{"compound": "zinc-blende gallium mononitride", "space_group": "F-43m, no. 216", "measured": "GaN (P63mc): volume 11.52 Å³/atom (diffraction)", "method": "N12", "mean atomic volume [Å³/atom]": 11.2}
{"compound": "Ge3Si5", "space_group": "P-43m, no. 215", "method": "r²SCAN", "formation energy from the elements [eV atom⁻¹]": 0.01}
{"compound": "Ag3NaSe4Sn", "space_group": "P-43m, no. 215", "method": "r²SCAN", "remark": "without LO-TO splitting", "ω_max(Γ) [1/cm]": 224}
{"compound": "As2Ni2Sr", "space_group": "I4/mmm, no. 139", "system": "-1.5% biaxial strain in the (100) plane", "method": "MACE-MPA-0 (machine-learned potential)", "mean atomic volume [Å³/atom]": 17.5}